First-principles data

HfWO4 [C2/m] by MACE-MPA-0 (machine-learned potential) (remark: doubtful: it relaxed to a cell whose proportions differ from the given one's by over 8%) → Voigt–Reuss–Hill shear modulus 47.18 GPa, Young's modulus E in the Hill approximation 127.5 GPa, Poisson's ratio from the Hill-averaged bulk and shear moduli 0.351, speed of sound (longitudinal, polycrystalline) 4.942 km/s, polycrystalline transverse sound velocity 2.365 km/s, ΘD (elastic) 328.6 K
CdZnGa4O8 [F-43m] by optB88-vdW → electron band mass 0.20 m_e
TaNbN2 [Imm2] by PBEsol → lowest zone-center optical phonon frequency (negative if imaginary) 195.8 cm^-1
LiCrAsBr [P3m1], on the lattice of LiCrAsI by PBE → average distance from each atom to its closest neighbor 2.671 angstrom, average distance from the Br site to its 6 nearest neighbors 2.975 angstrom
alpha-CsCl [Pm-3m], +1.5% biaxial strain in the (111) plane by PBE → strain energy 0.818 meV/atom, mean in-plane normal stress in the tension-positive convention 0.301 GPa
Zn5HgTe6 [P3m1] by Stillinger-Weber (force field) → Voigt–Reuss–Hill shear modulus 18.91 GPa, Young's modulus E in the Hill approximation 50.34 GPa, single-crystal elastic constant C11 78.22 GPa, single-crystal elastic constant C12 38.12 GPa, single-crystal elastic constant C13 34.63 GPa, single-crystal elastic constant C33 76.96 GPa
KScNb2O6 [P4/mmm], at 5 GPa by MACE-MPA-0 (machine-learned potential) → V/N 12.7 Å^3/atom
WVS3Se [P3m1], +3% uniaxial strain along [11-20], other dimensions held by HSE03 → maximum spin magnetic moment on a single atom 1.033 μB
TiTaFe2 [Fm-3m] by PBEsol → B0 225 GPa
Ga3AlN4 [P3m1], at 5 GPa by PBEsol → V/N 10.9 Å^3/atom
B4 MgO by vdW-DF (remark: without LO-TO splitting) → top zone-centre optical mode 520 cm^-1; vs lab value: MgO (rocksalt, Fm-3m): highest zone-centre phonon = 396 cm⁻¹ (single crystal, 300 K, infrared spectroscopic ellipsometry)
Ru3AuAlB7 [Pm], +2% biaxial strain in the (001) plane by PBE → electronic DOS in a window of about ±0.4 eV centered on the Fermi energy 0.299 states/eV per atom
TaVWN3 [Amm2], at 1.5 GPa by optB86b-vdW → calculated band gap 0.00 eV
SnSi3C4 [P-43m] by PBEsol → calculated band gap 1.74 eV
SnGeSi14 [P-42m], +1.5% uniaxial strain along [001] by r2SCAN → V/N 21.2 Å^3/atom
ZrSnSe4, free-standing 2D crystal, +6% biaxial strain in its plane by r2SCAN → electron affinity 6.24 eV
LaYIn2O6 [P3m1], at 9 GPa by GW (G0W0 from PBE) → calculated band gap 2.76 eV
Pt6SbAs [I4mm] by PBE → enthalpy of formation -0.12 eV/atom
HfWCSi [R3m], -1% biaxial strain in the (0001) plane by PBEsol → V/N 13.9 Å^3/atom
HfZr2Ti2N5 [I4/mmm], -1.2% biaxial strain in the (110) plane by PBE → a-axis length 3.148 angstrom, cell length c 22.13 angstrom, crystal density 7.979 g cm⁻³, average distance from each atom to its closest neighbor 2.177 angstrom, minimum first-shell coordination distance d_min of Ti 2.175 angstrom, distance from Ti to its farthest first-shell neighbor 2.246 angstrom
La2CoTiS6 [P4/mmm] by MACE-MPA-0 (machine-learned potential) → V/N 19.8 Å^3/atom
MnCrC2 [Amm2] by r2SCAN → calculated band gap 0.00 eV
ZrNbB4 [P6/mmm] by LDA → V/N 9.3 Å^3/atom
Ti4VCN4 [R3m], +1% uniaxial strain along [0001] by PBE → V/N 9.5 Å^3/atom